intermetallic Fe2CoAu (P4/mmm, tetragonal)
functional: SevenNet-l3i5 (machine-learned potential)
remark: doubtful: it relaxed to a cell whose proportions differ from the given one's by over 8%; without LO-TO splitting
maximum zone-center phonon frequency (no LO-TO splitting): 343 1/cm

hafnium tungsten nitride HfWN2 (P-6, hexagonal)
functional: DFT (PBEsol)
remark: without LO-TO splitting
maximum zone-center phonon frequency (no LO-TO splitting): 724 1/cm

titania (TiO2) (Pnma, orthorhombic), +0.75% [100]/[010] shear strain
functional: r2SCAN meta-GGA
remark: without LO-TO splitting
maximum zone-center phonon frequency (no LO-TO splitting): 1018 1/cm
observed: unstrained TiO2 (rutile, P42/mnm): highest zone-centre phonon 826 cm⁻¹ (Raman)

strontium silver zirconium selenide SrAg2ZrSe4 (Cmm2, orthorhombic)
functional: r2SCAN meta-GGA
remark: doubtful: it relaxed to a cell whose proportions differ from the given one's by over 8%; without LO-TO splitting
maximum zone-center phonon frequency (no LO-TO splitting): 216 1/cm

titanium palladium nickel silicide TiPd2NiSi4 (Pm, monoclinic)
functional: MACE-MPA-0 (machine-learned potential)
remark: without LO-TO splitting
maximum zone-center phonon frequency (no LO-TO splitting): 342 1/cm

rutile stannic oxide
functional: DFT-LDA
remark: without LO-TO splitting
maximum zone-center phonon frequency (no LO-TO splitting): 765 1/cm
observed: highest zone-centre phonon 779.5 cm⁻¹ (rutile, powder, 80 K, Raman spectroscopy)

potassium copper chromium oxide K3CuCr2O8 (P-3m1, trigonal)
functional: DFT (PBE)
remark: without LO-TO splitting
maximum zone-center phonon frequency (no LO-TO splitting): 948 1/cm

ordered Ge0.5Si0.5O2 (P2_1, monoclinic), -0.5% isotropic strain within the (001) plane
functional: DFT (PBEsol)
remark: without LO-TO splitting
maximum zone-center phonon frequency (no LO-TO splitting): 1134 1/cm

Al2TeSe (R3m)
functional: PBE+D3(BJ)
remark: without LO-TO splitting
maximum zone-center phonon frequency (no LO-TO splitting): 447 1/cm

Ag5 As1 S4 (Cmc2_1, orthorhombic)
functional: MACE-MPA-0 (machine-learned potential)
remark: without LO-TO splitting
maximum zone-center phonon frequency (no LO-TO splitting): 346 1/cm

Al1 B1 In1 N3 (P3m1, trigonal)
functional: PET-OMAD-S (machine-learned potential)
remark: without LO-TO splitting
maximum zone-center phonon frequency (no LO-TO splitting): 1103 1/cm

I6 Li1 Na2 Sb1 (P4/m, tetragonal)
functional: DFT (PBE)
remark: without LO-TO splitting
maximum zone-center phonon frequency (no LO-TO splitting): 158 1/cm

BSbO4 (P6422)
functional: PBEsol+D3
remark: without LO-TO splitting
maximum zone-center phonon frequency (no LO-TO splitting): 1042 1/cm

zinc-blende mercuric selenide (F-43m, cubic), external pressure of 2 GPa
functional: DFT (PBEsol)
remark: without LO-TO splitting
maximum zone-center phonon frequency (no LO-TO splitting): 136 1/cm
observed: HgSe (F-43m) at ambient pressure: highest zone-centre phonon 132 cm⁻¹ (far-infrared reflectivity)

Al1 B5 N3 P3 (Cm, monoclinic)
functional: PET-OMAD-S+D3(BJ) (machine-learned potential)
remark: without LO-TO splitting
maximum zone-center phonon frequency (no LO-TO splitting): 1384 1/cm

corundum-type In2O3 (R-3c), -0.8% biaxial strain in the (0001) plane
functional: DFT (PBEsol)
remark: without LO-TO splitting
maximum zone-center phonon frequency (no LO-TO splitting): 598 1/cm
observed: In2O3 (R-3c): highest zone-centre phonon 590 cm⁻¹ (the highest Raman-active mode, of Eg symmetry, at room temperature, by Raman scattering, on a powder)